Calculations on MnBr2 (P-3m1) with r²SCAN+D3 (remark: D3 may have made this false; in its own antiferromagnetic order) yield a magnetic moment of 0.00 μB per atom. With r2SCAN, we obtain for rock-salt SrSe (Fm-3m) a formation energy of -2.38 eV per atom. When it is measured, the formation enthalpy is -385.8 kJ/mol (298 K). Calculations on Fe3Al2Si4 (Cmcm) with HSE06 yield a volume of 12.0 Å³ per atom. Measurements on it find a volume of 12.81 Å³/atom (293 K, diffraction). With vdW-DF2, we obtain for CsYCdSe3 (Cmcm) a lattice constant a of 4.405 Å, a lattice constant b of 16.354 Å and a lattice constant c of 11.489 Å. Experiment gives CsYCdSe3 (Cmcm) a = 4.239, b = 15.819, c = 11.064 Å (153 K, diffraction, on the paper's own axes). With r²SCAN+rVV10, with HSE06's ε∞, we obtain for columbite manganese(II) niobate a static dielectric constant of 22.8. In the lab, MnNb2O6 (Pbcn) shows a static permittivity of 22.4 (ceramic, microwave frequency). With r²SCAN+rVV10, we obtain for CaTi2O4-type magnesium chromite a spin moment of Cr of 2.33 μB. As measured, MgCr2O4 (I41/amd) has an ordered moment of 2.08 μB (for Cr, neutron diffraction). Calculations on cubic BaF2 (Fm-3m) with AM05 yield a calculated band gap of 6.96 eV. As measured, BaF2 (Fm-3m) has a band gap of 10.59 eV (fluorite, low temperature). With HSE06, we obtain for tricesium arsenide (P6_3cm) a lattice constant a of 10.945 Å and a lattice constant c of 11.306 Å. When it is measured, a = 10.783, c = 11.147 Å (single crystal, 293 K, single-crystal X-ray diffraction). With BLYP, we obtain for 1:2 ordered perovskite barium magnesium tantalum oxide a static dielectric constant of 40.5. Experimentally, Ba3MgTa2O9 (P-3m1) has a static permittivity of 24 (ceramic, sintered at 1640 C). With HSEsol, we obtain for CsAg5Te3 (P42/mnm) a volume of 26.8 Å³ per atom. Experimentally, it has a volume of 27.51 Å³/atom (diffraction). Calculations on tetragonal palladium monosulfide with MS2 yield a calculated least direct gap of 0.36 eV. As measured, it has a band gap of 1.6 eV. With rev-vdW-DF2, we obtain for CuFeSe2 (P-42m) a volume of 20.4 Å³ per atom. Experiment gives CuFeSe2 (P-42c) a volume of 21.12 Å³/atom (diffraction). With BLYP, we obtain for bcc elemental tantalum an isotropic shear modulus of 50.3 GPa, an isotropic Young's modulus of 138 GPa, an isotropic Poisson's ratio of 0.374, an elastic constant C11 of 242 GPa, an elastic constant C12 of 153 GPa and an elastic constant C13 of 153 GPa. As measured, Ta (Im-3m) has a shear modulus of 70 GPa, a Young's modulus of 186.2 GPa (bcc), a Poisson's ratio of 0.35 (annealed), a C11 of 260.23 GPa (cubic, single crystal, 298 K) and a C12 of 154.46 GPa (cubic, single crystal, 298 K). With r²SCAN-L, we obtain for delta-titanium(III) nitride a TO phonon at Γ of 518 cm⁻¹. With HSE06 with spin-orbit coupling, we obtain for CaAlSiN3 (Cc) (on the r2SCAN structure) a calculated least direct gap of 4.76 eV. Measurements on CaAlSiN3 (Cmc21) find an optical gap of 5.3 eV (powder, absorption edge, approximate, diffuse reflection). Calculations on MgCu2-type ZrV2 with B3LYP (remark: in its own antiferromagnetic order) yield a magnetic moment of 0.00 μB per atom. Calculations on Ba5Ta4O15 (P-3m1) with HSE06 yield a calculated least direct gap of 4.67 eV. With AM05, we obtain for caesium bismuth bromide perovskite a calculated band gap of 2.60 eV. In experiments on Cs3Bi2Br9 (P-3m1), the optical gap is 2.58 eV (layered vacancy-ordered triple perovskite, powder, 300 K, diffuse reflectance). With HSEsol, we obtain for sillenite-type Bi12TiO20 a formation energy of -1.37 eV per atom. With HSEsol, we obtain for β-cadmium diphosphide a formation energy of -0.18 eV per atom. With r²SCAN0, we obtain for LuCd4O(BO3)3 (Cm) a calculated band gap of 4.90 eV. With revTPSS, we obtain for orthorhombic indium orthovanadate a volume of 13.8 Å³ per atom. When InVO4 (Cmcm) is measured, the volume is 13.53 Å³/atom (diffraction). With PBE0, we obtain for ferroselite (iron diselenide) a calculated band gap of 2.65 eV. When it is measured, the band gap is 0.9 eV. With rev-vdW-DF2, Reuss's bound, as under hydrostatic pressure, we obtain for YBCO-124 (Ba2YCu4O8) a bulk modulus of 111 GPa. As measured, it has a bulk modulus of 118 GPa (powder, neutron diffraction). With r2SCAN, we obtain for cubic diamond (carbon) an elastic constant C33 of 1112 GPa, an elastic constant C44 of 587 GPa and an elastic constant C66 of 587 GPa. In the lab, it shows a C44 of 576 GPa (cubic, single crystal). With RPBE, we obtain for D022 niobium trialuminide a volume of 16.3 Å³ per atom. With revTPSS, we obtain for alpha-tungsten monocarbide a volume of 10.3 Å³ per atom. Experiment gives it a volume of 10.32 Å³/atom (diffraction). Calculations on calcium dicarbide (I4/mmm) with r2SCAN yield a lattice constant a of 3.864 Å and a lattice constant c of 6.389 Å. In the lab, it shows a = 3.87, c = 6.37 Å (C11 tetragonal). With PBEsol, we obtain for high-temperature monoclinic Bi2MoO6 a formation energy of -1.66 eV per atom. Calculations on KSbSe2 (P-1) with r²SCAN0 yield a calculated least direct gap of 2.99 eV. Calculations on tetrachlorotitanium (P2_1/c) with r²SCAN0 yield a calculated band gap of 5.87 eV. Calculations on mullite-type Bi2Ga4O9 with BEEF-vdW yield an elastic constant C33 of 186 GPa, an elastic constant C44 of 58.5 GPa and an elastic constant C66 of 66.2 GPa.